With r²SCAN, we obtain for alpha-SnS (-0.75% strain applied along the [010] axis) (remark: without LO-TO splitting) a top optical phonon of 295 cm-1.
With r²SCAN, we obtain for TlSe-type InGaTe2 (I4/mcm) (+2% biaxial strain in the (110) plane, other dimensions held) (remark: without LO-TO splitting) a top optical phonon of 220 cm-1.
With PET-OMAD-S (machine-learned potential), we obtain for RbCl (R3m, no. 160) (remark: without LO-TO splitting) a top optical phonon of 147 cm-1. Experiment gives RbCl (Fm-3m) a highest zone-centre phonon of 118 cm⁻¹ (film, far-infrared transmission).
With r²SCAN, we obtain for Na2SrMgBi2 (P-4m2) (remark: without LO-TO splitting) a top optical phonon of 186 cm-1.
With PET-MAD-S 1.6 (machine-learned potential), we obtain for BaZnGa2Al (I-4m2, no. 119) (remark: without LO-TO splitting) a top optical phonon of 256 cm-1.
With PBEsol, we obtain for Sc3HfZr2Ni6 (C2/m, no. 12) ((001) in-plane biaxial strain of +2%) (remark: without LO-TO splitting) a top optical phonon of 238 cm-1.
With HISS, we obtain for NaAgAl2S4 (I-4, no. 82) (remark: without LO-TO splitting) a top optical phonon of 457 cm-1.
With r²SCAN, we obtain for Hg3Zn5S5Se3 (P3m1, no. 156) ((0001) in-plane biaxial strain of +1.2%) (remark: without LO-TO splitting) a top optical phonon of 328 cm-1.
Calculations on Sc2Se2Te (Immm) with PET-OMAD-S (machine-learned potential) (remark: without LO-TO splitting) yield a top optical phonon of 251 cm-1.
Calculations on SrCo2In2 (I4/mmm, no. 139) (lattice parameters set to SrIr2In2 values) with PBEsol (remark: without LO-TO splitting) yield a top optical phonon of 215 cm-1.
With PBEsol, we obtain for LaLuSi2O7 (C2, no. 5) (remark: without LO-TO splitting) a top optical phonon of 972 cm-1.
Calculations on LuCuSi (P63mc) with PBEsol (remark: without LO-TO splitting) yield a top optical phonon of 332 cm-1.
With r²SCAN, we obtain for BaLu2O4 (Fd-3m, no. 227) (remark: without LO-TO splitting) a top optical phonon of 593 cm-1.
Calculations on MgCd3Zn3Se7 (R3m) with r²SCAN (remark: without LO-TO splitting) yield a top optical phonon of 320 cm-1.
Calculations on InAs (I4/m, no. 87) with MACE-MPA-0 (machine-learned potential) (remark: without LO-TO splitting) yield a top optical phonon of 138 cm-1. In the lab, InAs (F-43m) shows a highest zone-centre phonon of 216.3 cm⁻¹ (Raman line scan).
Calculations on Y2PdAg (P4/mmm, no. 123) with optB88-vdW (remark: without LO-TO splitting) yield a top optical phonon of 167 cm-1.
With HSE06, we obtain for MoRu3Si2 (P4/mmm) (remark: without LO-TO splitting) a top optical phonon of 420 cm-1.
Calculations on AlSc4Zr (P4/mmm, no. 123) with MACE-MPA-0 (machine-learned potential) (remark: without LO-TO splitting) yield a top optical phonon of 253 cm-1.
Calculations on HfAuCu4 (F-43m) with HSE06 (remark: without LO-TO splitting) yield a top optical phonon of 326 cm-1.
Calculations on Ta7In (Fm-3m, no. 225) with PBEsol (remark: without LO-TO splitting) yield a top optical phonon of 209 cm-1.
Calculations on MgCd2Te3 (Cmc21, no. 36) with PBEsol (remark: without LO-TO splitting) yield a top optical phonon of 246 cm-1.
Calculations on AgSn2 (Fm-3m) (-1.6% biaxial strain in the (111) plane) with HSE06 (remark: without LO-TO splitting) yield a top optical phonon of 124 cm-1.
Calculations on Al2GaP3 (R3, no. 146) with r²SCAN (remark: without LO-TO splitting) yield a top optical phonon of 439 cm-1.
With PBEsol, we obtain for Ga5P3As2 (Imm2) (remark: without LO-TO splitting) a top optical phonon of 368 cm-1.